Computed values

Within DFT-LDA, tetragonal manganese sulfide (I-4m2, No. 119) is found to have a highest spin moment of any atom of 3.275 μB. Experiment gives MnS (α, Fm-3m) an ordered moment of 5 μB (for Mn, 4.2 K).
Within HSE, tetragonal Tl2FeSnTe4 (I-42m, No. 121) is found to have a highest spin moment of any atom of 3.517 μB.
Within HSE, cubic CuCr5Se8 (F-43m, No. 216) (+2.4% biaxial strain parallel to (001)) is found to have a highest spin moment of any atom of 3.543 μB.
trigonal Cr2TiW2N5 (P3m1, No. 156) was studied in HSE, where its highest spin moment of any atom equals 2.169 μB.
PbMn2Cl6 (P-31m) was studied in HSE, where its highest spin moment of any atom equals 4.573 μB.
tetragonal SrMnBi2 (I-4m2, No. 119) (P = 1.5 GPa) was studied in WC, where its highest spin moment of any atom equals 4.007 μB. When SrMnBi2 (I4/mmm) at ambient pressure is measured, the ordered moment is 3.75 μB (single crystal, for Mn, 10 K, single-crystal neutron diffraction).
rhombohedral LiNdSe2 (R-3m, No. 166) was studied in GGA-PBEsol, where its highest spin moment of any atom equals 3.096 μB.
Ti2CrN3 (I4/mmm) (-2.25% biaxial strain in the (001) plane, other dimensions held) was studied in HSE, where its highest spin moment of any atom equals 2.357 μB.